First-principles data

ferroelectric LiTaO3 in R3c by BLYP → volume 11.2 Å³/atom; vs experimental value: volume 10.57 Å³/atom (293 K, diffraction)
NbC in P-6m2, No. 187 by PET-OMAD-S (machine-learned potential) → volume 11.3 Å³/atom; vs experimental value: NbC (Fm-3m): volume 11.16 Å³/atom (diffraction)
SmSI-type HfNCl by PBE+D3(BJ) → volume 16.8 Å³/atom
Hf6Zr3Mo4Ni in P63/mmc by PBE → volume 19.9 Å³/atom